Pt4ScLa3 (space group P4/mmm) by SevenNet-0 (machine-learned potential) → E_form -1.13 eV per atom
WO3 (space group P-421m), -1.6% strain applied along the [001] axis by HSE06 → theoretical Eg 2.72 eV [experiment: unstrained WO3 (P21/c): band gap 2.7 eV (indirect)]
CdPb2SSe2 (space group I4mm) by rMS-RPBEl (remark: doubtful: it includes the strain energy of another functional's geometry) → E_form -0.41 eV per atom
PbTiSr2O6 (space group R-3) by PBEsol → electron effective mass 0.50 mₑ
AlGa4In3P8 (space group Pm) by B1WC → theoretical direct band gap 1.701 eV, median photon energy of the optical transitions 5.168 eV
GeSi13 (space group Cm), -1.6% strain applied along the [010] axis by PBEsol (remark: doubtful: the gap is so narrow that the bands may be inverted) → electron effective mass 0.26 mₑ
Ta3Zr (space group Fm-3m), same cell size and shape as TiTa3 by PBEsol → density of states within about 0.2 eV of the Fermi energy 1.449 states/eV per atom, average Fermi velocity 5.072 10⁵ m/s, shear modulus (VRH average) 57.15 GPa, Young's modulus (Voigt–Reuss–Hill average) 157.8 GPa, elastic tensor component C11 287.2 GPa, elastic tensor component C12 186.5 GPa
Rh2SrO6 (space group P-31m) by PBEsol+SOC → density of states within about 0.2 eV of the Fermi energy 0.769 states/eV per atom, largest local spin magnetic moment μ_spin 0.519 μB, max. abs. orbital moment on a single atom 0.010 μB
AlCr3Y2 (space group R-3m) by PBEsol → atomic volume 16.9 Å³/atom
HfAl2ZnN4 (space group Pm) by r2SCAN → crystal density 6.185 g/cc, ⟨dNN⟩ 1.918 angstrom, lattice parameter a 5.287 angstrom, b 3.268 angstrom, unit-cell edge length c 5.499 angstrom, cell angle beta (conventional cell) 90.54 deg
BiInO4 (space group Cmcm) by PBEsol → atomic volume 15.3 Å³/atom
TaSi2 (space group Cmcm) by HSE06 → atomic volume 14.9 Å³/atom [experiment: TaSi2 (P6422): volume 14.47 Å³/atom (diffraction)]
Pd2Si3 (space group P63/mmc), on the lattice of Pd2Ge3 by PBEsol → ⟨dNN⟩ 2.540 angstrom, mean distance between the Si site and its first-shell neighbors 2.639 angstrom
Ag4Pt7 (space group C2/m) by PBEsol → density of states within about 0.4 eV of the Fermi energy 0.771 states/eV per atom
Al3Fe2Ce (space group P6/mmm) by PBEsol (remark: not the ground state) → E_form -0.28 eV per atom
RaSiCl6 (space group R-3) by PBEsol → atomic volume 24.0 Å³/atom
ZnCdSSe (space group P63mc) by Stillinger-Weber (force field) → atomic volume 23.8 Å³/atom
SrCu2GeS4 (space group I-42m) by r2SCAN → atomic volume 20.4 Å³/atom [experiment: SrCu2GeS4 (P32): volume 20.81 Å³/atom (diffraction)]
Al2Ga3N4As (space group Cm) by SevenNet-0 (machine-learned potential) → atomic volume 13.2 Å³/atom
SnTiS2Se2 (space group C2/m) by HSE06 → density of states within about 0.2 eV of the Fermi energy 0.108 states/eV per atom
paramelaconite (Cu4O3), ε_biax = -2.4% in the (110) plane by PBEsol (remark: doubtful) → strain energy per atom 4.184 meV/atom, mean biaxial stress (tension positive) -2.346 GPa
Ga2TaZr3 (space group P-3m1), same cell size and shape as Zr3TaSn2 by PBEsol → theoretical Eg 0.00 eV
Al4InP2As3 (space group I-4m2) by LDA → atomic volume 22.3 Å³/atom
Ba2SH2 (space group I4/mmm) by PBEsol → elastic tensor component C33 77.38 GPa, elastic tensor component C44 12.89 GPa, median photon energy of the optical transitions 5.706 eV, Poisson's ratio (Voigt–Reuss–Hill average) 0.305, speed of sound (longitudinal, polycrystalline) 3.730 km s⁻¹, polycrystalline transverse sound velocity 1.977 km s⁻¹
NpSi3 (space group P4/mmm) by LDA → K0 129 GPa
VPt2Ge (space group I4/mmm) by PET-OMat-S (machine-learned potential) (remark: not the ground state) → elastic tensor component C11 209.5 GPa, elastic tensor component C12 228.3 GPa, elastic tensor component C13 105.0 GPa, elastic tensor component C33 313.2 GPa, elastic tensor component C44 26.02 GPa
PtPdTa6 (space group Pm-3), +0.8% strain applied along the [111] axis by PBEsol → atomic volume 17.0 Å³/atom
Al6GaP2As5 (space group Imm2) by PBEsol → theoretical direct band gap 1.312 eV
VOBr2 (space group Immm), spin-unpolarized by MVS → density of states within about 0.4 eV of the Fermi energy 0.654 states/eV per atom
Sn3Hg3S2Te4 (space group P4mm) by LDA (remark: doubtful: it includes the strain energy of another functional's geometry) → E_form -0.21 eV per atom
MnScGe (space group Pnma) by HSE06 (remark: doubtful: it includes the strain energy of another functional's geometry) → E_form -0.54 eV per atom
Ta2NiO6 (space group P42/mnm) by PBE0 → strong-absorption edge at α = 10 × 10⁴ cm⁻¹ 6.202 eV, reflectivity at 589 nm 12.50 %, n(589 nm) 2.094, extinction coefficient κ (λ = 589 nm) 0.000, n(193 nm) 2.915, extinction coefficient κ (λ = 193 nm) 0.256